First-principles data

1. LaPdGa (C2/m): r2SCAN meta-GGA N(E) within ~0.2 eV of E_F 0.621 states/eV per atom, polarization-averaged intraband plasma energy 3.739 eV, direction-averaged ρλ 16.45 10⁻¹⁶ Ω m²
2. ordered Hf0.5Zr0.5O2 (Pc, #7): BEEF-vdW enthalpy of mixing ΔH_mix from the P21/c end members HfO2 and ZrO2 1.007 meV/atom
3. LiAg3I4 (I-42m, #121): DFT (PBEsol) mean atomic volume 33.1 Å3/atom
4. fergusonite lutetium orthoniobate (C2/c, #15), +0.8% uniaxial strain along [100]: HSE06 hybrid DFT calculated lowest direct bandgap 5.330 eV
5. ordered Sr0.5Ca0.5S (R-3m, #166), +1% biaxial strain in the (10-10) plane: r2SCAN meta-GGA strain energy 1.622 meV/atom, mean biaxial stress (tension positive) 1.107 GPa
6. Hf2ZnN (R-3m, #166), +1.2% biaxial strain in the (0001) plane: optB86b-vdW N(E) within ~0.2 eV of E_F 0.403 states/eV per atom, strain energy 3.612 meV/atom, mean biaxial stress (tension positive) 3.215 GPa
7. Cu2CdSiS4 (Pc): DFT (PBEsol) mean atomic volume 18.7 Å3/atom; vs lab value: Cu2CdSiS4 (Pmn21): volume 19.24 Å³/atom (diffraction)
8. InGaAlBN4 (I-4): SCAN mean atomic volume 10.4 Å3/atom
9. Fe5CoTe6 (R-3): r2SCAN meta-GGA ΔE_f 0.08 eV atom⁻¹
10. thortveitite-type indium pyrosilicate: vdW-DF-cx ΔE_f -2.37 eV atom⁻¹
11. ReNi5 (P-62m, #189): r2SCAN meta-GGA softest optical mode frequency at q = 0 (negative if unstable) 139.9 1/cm
12. In2BiPO8 (Immm, #71): HSE06 hybrid DFT mean atomic volume 11.5 Å3/atom